Computed values

C16H8F6O6S2 in P-1, No. 2 by HSE06+D3 → computed band gap 2.72 eV
KNa2Cl3 in P-3m1, No. 164 by DFT-PBEsol → formation energy -1.87 eV/atom
C14H24CoN2O15P4 in C2/c, No. 15 by rVV10 → volume 9.6 Å³/atom; vs measured: volume 9.67 Å³/atom (293 K, diffraction)
HfZrMo4O16 in Pm, No. 6, biaxial ε_∥ = -0.8%, (001) plane by DFT-HSE06 → computed band gap 4.65 eV